Simulation summary

According to GW (G0W0@PBE), 2H-gallium phosphide (-0.8% uniaxial strain along [0001]) has a theoretical band-gap energy of 1.96 eV. In the lab, GaP (P63mc) shows a band gap of 2.19 eV (nanostructure, film, 10 K, photoluminescence excitation). At the DFT (PBE) level, TaSiC₂ in No. 156 (+1% biaxial strain in the (0001) plane) shows a theoretical band-gap energy of 0.00 eV. According to HSE06@PBE, ordered Mg₀.₅Zn₀.₅SiAs₂ in No. 82 (-2.4% uniaxial strain along [110]) has a theoretical band-gap energy of 1.86 eV. At the revTPSS level, γ-tungsten trioxide (+1.6% uniaxial strain along [001]) (remark: doubtful: the cells may differ in a second way, such as a distortion that only some of them made, so their differences needn't come from the stated change) shows a theoretical band-gap energy of 1.07 eV. Measurements on unstrained WO3 (P21/c) find a band gap of 2.76 eV. At the HSE06 hybrid DFT level, LiCuS in No. 216 (at 12 GPa) shows a theoretical band-gap energy of 2.82 eV. In the lab, LiCuS (phase not stated) shows an optical gap of 2.0 eV (indirect transition assumed, sputtered film, optical transmission and reflection). According to HSE06 hybrid DFT, La₄N₂Te₃ in No. 58 has a theoretical band-gap energy of 1.30 eV. According to r2SCAN meta-GGA, PtCoNi₂Si₈ in No. 8 has a theoretical band-gap energy of 0.00 eV. According to DFT (PBEsol), ordered Mg₀.₂₅Zn₀.₇₅S in No. 156 (+1.5% biaxial strain in the (0001) plane, other dimensions held) has a theoretical band-gap energy of 2.12 eV. In the lab, Mg0.25Zn0.75S (alloy, P63mc) shows a band gap of 3.95 eV (film, 300 K, optical transmission). According to DFT (PBEsol), CsAg₃O₂ in No. 164 has a theoretical band-gap energy of 1.35 eV. According to DFT (PBEsol), BeCdSi2P4 in I-4 (at 12 GPa) has a theoretical band-gap energy of 1.00 eV. According to DFT (PBE), ordered In₀.₂₅Ga₀.₇₅As₀.₅Sb₀.₅ in No. 6 (+3.38% shear strain between [001] and [010]) has a theoretical band-gap energy of 0.00 eV. At the HSE03 level, ordered MgHf₀.₅Zr₀.₅O₃ in No. 123 shows a theoretical band-gap energy of 1.81 eV.